Calculated properties

Q: What does HSE06 give for the Nb-Mo-W compound Nb<sub>2</sub>Mo<sub>5</sub>W (space group #139)?
A: The volume per atom is 16 Å³ per atom.

Task: estimate the PET-MAD-S 1.6 (machine-learned potential) result for α-Ti (space group P63/mmc) (+2.4% biaxial strain in the (10-10) plane).
Answer: volume per atom 18 Å³ per atom
Experiment gives unstrained Ti (P63/mmc) a volume of 17.66 Å³/atom (diffraction).

Task: estimate the PET-OMat-S (machine-learned potential) result for CuZn<sub>2</sub>GaTe<sub>4</sub> (copper zinc gallium telluride) (space group #121).
Answer: volume per atom 29 Å³ per atom

Q: What does PBEsol give for Hg2InAlCl4 (space group Cm)?
A: The volume per atom is 30 Å³ per atom.

Q: What does r2SCAN give for CdSn<sub>3</sub>Se<sub>4</sub> (cadmium tin selenide) (space group #123)?
A: The volume per atom is 26 Å³ per atom.

Task: estimate the r2SCAN result for InPS<sub>3</sub>Se (space group #1) ([001] axis strained uniaxially by -1.5%).
Answer: volume per atom 26 Å³ per atom

Q: What does MS-B86bl give for PbHfO<sub>3</sub> (lead hafnium oxide) (space group #160) (external pressure of 5 GPa)?
A: The volume per atom is 14 Å³ per atom.
Measurements on PbHfO3 (Pbam) at ambient pressure find a volume of 14.10 Å³/atom (100 K, diffraction).

Task: estimate the r2SCAN result for the Zr-Fe-Ni compound Zr<sub>4</sub>FeNi (space group #97).
Answer: volume per atom 19 Å³ per atom

Task: estimate the HSE06+D3(BJ) result for VIn3O4Cl4 (space group Fmm2).
Answer: volume per atom 18 Å³ per atom

Task: estimate the mBEEF result for MgTiF6 (space group C2/m) (remark: doubtful).
Answer: volume per atom 14 Å³ per atom

Task: estimate the HSE06+D3(BJ) result for HfTe2 (space group P63mc) (at 4.5 GPa).
Answer: volume per atom 26 Å³ per atom

Q: What does PET-OMat-S (machine-learned potential) give for the Nb-Cr-Ru compound Nb<sub>3</sub>CrRu<sub>4</sub> (space group #229)?
A: The volume per atom is 16 Å³ per atom.

Q: What does PBEsol give for Zn<sub>4</sub>Al<sub>3</sub>GaAs<sub>4</sub>O<sub>4</sub> (space group #1)?
A: The volume per atom is 16 Å³ per atom.

Q: What does PBEsol give for LaInS<sub>2</sub> (lanthanum indium sulfide) (space group #166)?
A: The volume per atom is 33 Å³ per atom.

Task: estimate the vdW-DF-cx result for V2AlC MAX phase (space group P63/mmc) (-1% biaxial strain in the (10-10) plane).
Answer: volume per atom 12 Å³ per atom

Q: What does SevenNet-l3i5 (machine-learned potential) give for the La-Pt-Au-Zn compound La<sub>2</sub>PtAuZn<sub>4</sub> (space group #38)?
A: The volume per atom is 21 Å³ per atom.